DFT results

Within DFT-PBEsol, cubic perovskite CsCaCl3 in Pm-3m is found to have a computed band gap of 5.38 eV.
Within HSEsol, tetragonal Cu₃SbSe₄ in I4̄2m is found to have a lattice constant a of 5.612 Å and a lattice constant c of 11.198 Å. In the lab, it shows a = 5.649, c = 11.243 Å (tetragonal permingeatite, ceramic, XRD).
orthorhombic Ag₈GeS₆ was studied in r2SCAN0, where its computed band gap equals 2.45 eV. When it is measured, the band gap is 1.39 eV (single crystal, photocurrent quantum yield spectra).
monoclinic germanium phosphide was studied in B3LYP (remark: it relaxed far from the starting structure), where its computed band gap equals 2.59 eV. In experiments on it, the band gap is 0.9 eV.
orthorhombic cesium bismuth selenide (CsBi₃Se₅) in Pnma was studied in vdW-DF3-opt2, where its lattice constant a equals 22.496 Å, its lattice constant b equals 4.162 Å and its lattice constant c equals 12.450 Å. Experimentally, it has a = 22.74, b = 4.171, c = 12.472 Å (293 K, diffraction, on the paper's own axes).
Within B3LYP, monoclinic potassium antimonide (KSb) in P2₁/c is found to have a lattice constant a of 7.416 Å, a lattice constant b of 7.089 Å, a lattice constant c of 13.735 Å and a cell angle β of 115.42 degrees. Experiment gives it a = 7.156, b = 6.917, c = 13.355 Å (diffraction, on the paper's own axes).
Within DFT-HSE06, Sc3CrO6 in R-3 is found to have a spin moment of Cr of 2.47 μB.
Within BLYP, hexagonal gadolinium silver germanide (GdAgGe) in P6̄2m is found to have a lattice constant a of 7.423 Å and a lattice constant c of 4.311 Å. In experiments on GdAgGe (P-62m), a = 7.154, c = 4.237 Å (single crystal, single-crystal X-ray diffraction).
Within r2SCAN+D3, cotunnite-type lead bromide is found to have a lattice constant a of 8.043 Å, a lattice constant b of 4.728 Å and a lattice constant c of 9.631 Å. Experiment gives it a = 8.059, b = 4.732, c = 9.54 Å (diffraction, on the paper's own axes).
cubic silicon hexaboride was studied in r2SCAN+D3 (remark: D3 may have made this false; from a calculation that gave no moduli), where its elastic constant C11 equals 427 GPa, its elastic constant C12 equals 23.3 GPa, its elastic constant C13 equals 23.3 GPa, its elastic constant C33 equals 427 GPa, its elastic constant C44 equals -13.8 GPa and its elastic constant C66 equals -13.8 GPa.
Within revPBE+D3, galena (lead sulfide) in Fm3̄m is found to have a lattice constant a of 5.916 Å. Measurements on PbS (Fm-3m) find a = 5.9 Å (FCC).
Within rev-vdW-DF2, tetragonal thallium cadmium iodide (Tl₄CdI₆) in P4/mnc is found to have a computed band gap of 1.93 eV. In the lab, it shows a band gap of 2.8 eV (direct).
spinel zinc chromite was studied in PBEsol, at 300 K with vibrations, on the crystal relaxed again in that, where its volume equals 10.2 Å³ per atom. In experiments on ZnCr2O4 (Fd-3m), the volume is 10.32 Å³/atom (298 K, diffraction).
calcite calcium carbonate was studied in HSE06+D3, where its electronic permittivity equals 2.55. When it is measured, the electronic permittivity is 2.182 (calcite, along c, extrapolated from visible refractive index, refractive index dispersion).
Within r2SCAN0, C15 ZrFe2 in Fd-3m is found to have a lattice constant a of 7.258 Å. As measured, it has a = 7.05 Å (C15).
cadmium silicon phosphide chalcopyrite was studied in DFT-PBE, where its computed band gap equals 1.43 eV. In experiments on it, the band gap is 2.2 eV (chalcopyrite, 0 K).
Within DFT-HSE06, orthorhombic cesium mercury tin selenide (Cs₂HgSn₃Se₈) in P2₁2₁2₁ (using the r2SCAN-rVV10 relaxed structure) is found to have a computed band gap of 1.87 eV. Experimentally, it has a band gap of 1.96 eV (orthorhombic).
Within rev-vdW-DF2, tetragonal pentamolybdenum trisilicide in I4/mcm is found to have a volume of 14.3 Å³ per atom. When it is measured, the volume is 14.17 Å³/atom (diffraction).
rhombohedral bismuth telluride in R3̄m was studied in rev-vdW-DF2, where its elastic constant C33 equals 32.1 GPa, its elastic constant C44 equals 22.6 GPa and its elastic constant C66 equals 24.3 GPa. Experimentally, it has a C33 of 47.7 GPa (280 K, ultrasound), a C44 of 27.4 GPa (at room temperature, on a single crystal) and a C66 of 23.35 GPa (single crystal, 300 K, sound velocity).
orthorhombic praseodymium scandate was studied in rev-vdW-DF2, where its energy of formation equals -3.67 eV per atom.
Within DFT-r2SCAN, orthorhombic iron carbide (Fe₇C₃) in Pnma is found to have an isotropic shear modulus of 89.9 GPa, an isotropic Young's modulus of 240 GPa, an isotropic Poisson's ratio of 0.336, an elastic constant C11 of 363 GPa, an elastic constant C12 of 173 GPa and an elastic constant C13 of 174 GPa.
Within DFT-r2SCAN, monoclinic thallium mercury selenide (Tl₂Hg₃Se₄) in C2/c is found to have a lattice constant a of 12.269 Å, a lattice constant b of 6.964 Å, a lattice constant c of 13.664 Å and a cell angle β of 115.64 degrees.
Within r2SCAN-L, monoclinic Hg₃Se₂Br₂ in C2/m is found to have a computed least direct gap of 1.68 eV. In the lab, it shows a band gap of 2.22 eV (direct).
Within r2SCAN+D4, B2 TiCo in Pm-3m is found to have an energy of formation of -0.40 eV per atom. In the lab, it shows a formation enthalpy of -82.6 kJ/mol (298 K, direct synthesis calorimetry).